Computed values

Crystal  Symmetry  lab value  Functional  Vibrationally corrected PBEsol equilibrium volume at 300 K [Å³/atom]
CeCo6Ni6B6  R-3m  -  PBEsol, at 300 K with vibrations  9.78
TbRu2CP  Cmcm, no. 63  -  PBEsol, at 300 K with vibrations  14.43
L12 NbRh3  -  volume = 14.34 Å³/atom (diffraction)  PBEsol, at 300 K with vibrations  14.32
SrAg2Si2  I4/mmm, no. 139  volume = 20.11 Å³/atom (diffraction)  PBEsol, at 300 K with vibrations  19.84
CaTi3N4  R-3m, no. 166  -  PBEsol, at 300 K with vibrations  10.33
Th2Mo2C3  C2/m, no. 12  -  PBEsol, at 300 K with vibrations  15.74
BeO  F-43m  BeO (P63mc): volume = 6.90 Å³/atom (diffraction)  PBEsol, at 300 K with vibrations  6.96
MgCrHf2N4  I-4m2, no. 119  -  PBEsol, at 300 K with vibrations  10.61